[PET-OMat-S (machine-learned potential)] Al3As2Sb (space group I-4m2), -3% biaxial strain in the (001) plane: total energy per atom referenced to zero strain = 14.45 meV atom⁻¹, avg. in-plane stress (+ = tension) = -3.114 GPa
[r2SCAN meta-GGA] Eu4Sb2O (space group I4/mmm): formation energy = -1.85 eV atom⁻¹
[DFT (PBEsol)] CdZn3Se4 (space group P-4m2), +1.5% biaxial strain in the (110) plane, other dimensions held: total energy per atom referenced to zero strain = 4.293 meV atom⁻¹, avg. in-plane stress (+ = tension) = 1.874 GPa
[HSE06 hybrid DFT] GaNb5 (space group P2/m): mean atomic volume = 17.3 Å3/atom
[r2SCAN meta-GGA] Al2InO6Y (space group R-3): static relative permittivity = 12.8
[DFT (PBEsol)] BaTe2Y (space group R-3m): elastic-constant Debye temperature T_D = 213.3 K
[DFT-LDA] VPtGa2 (space group P4/mmm): calculated band gap = 0.00 eV
[MACE-MPA-0 (machine-learned potential)] Al5AsP2Sb2 (space group R3m): bulk elastic modulus = 73 GPa
[DFT (PBEsol)] LaPtSb (space group F-43m): formation energy = -1.15 eV atom⁻¹
[r2SCAN meta-GGA] Pb7Se8Sn (space group Fm-3m): mean atomic volume = 29.2 Å3/atom
[rVV10] C2I4S2 (space group P21/c): mean atomic volume = 30.1 Å3/atom
[r2SCAN meta-GGA] AsHgInSe (space group R3m): C44 = 18.70 GPa, ν_VRH = 0.324, longitudinal wave velocity of the polycrystalline aggregate = 3.483 km/s, transverse elastic wave velocity in the polycrystal = 1.778 km/s, elastic-constant Debye temperature T_D = 192.9 K
[PET-OMat-S (machine-learned potential)] α-cristobalite O2Si (space group P41212), +2% biaxial strain in the (100) plane (remark: doubtful): mean atomic volume = 16.0 Å3/atom; vs experiment: unstrained O2Si (P41212): volume 14.27 Å³/atom (296 K, diffraction)
[DFT (PBEsol)] Ga2Al3PSb4 (space group R3m): formation energy = -0.16 eV atom⁻¹
[PET-MAD-S 1.6 (machine-learned potential)] Au2CaSi (space group R-3m): mean atomic volume = 21.0 Å3/atom
[r2SCAN meta-GGA] Ag5Pt (space group P4/mmm): DOS near E_F (about ±0.2 eV) = 0.310 states/eV per atom, unscreened plasma energy averaged over polarisation directions = 7.452 eV, intraband plasma frequency ω_p (E ∥ ab) = 7.748 eV, bare c-axis plasma frequency ω_p,c = 6.822 eV, (ρλ)_avg over directions = 9.992 10⁻¹⁶ Ω m², ρλ figure of merit for basal-plane transport = 8.961 10⁻¹⁶ Ω m²